Simulation summary

rhombohedral rubidium chlorate (space group R3m, no. 160)
functional: r2SCANh
highest Γ-point phonon frequency including LO-TO splitting: 1053 cm-1

orthorhombic dilithium metasilicate (space group Cmc21, no. 36)
functional: optB86b-vdW
lattice constant a: 9.399 Å
cell length b: 5.389 Å
c lattice constant: 4.689 Å
expt.: a = 9.394, b = 5.404, c = 4.649 Å (298 K, diffraction, on the paper's own axes)

monoclinic B12H10O24Zn (space group P21/c, no. 14), after r2SCAN+rVV10 structural relaxation
functional: mTASK
theoretical E_gap: 8.9 eV

orthorhombic samarium orthochromite
functional: HSEsol
atomic volume: 11 Å3/atom
expt.: SmCrO3 (Pm-3m): volume 11.50 Å³/atom (diffraction)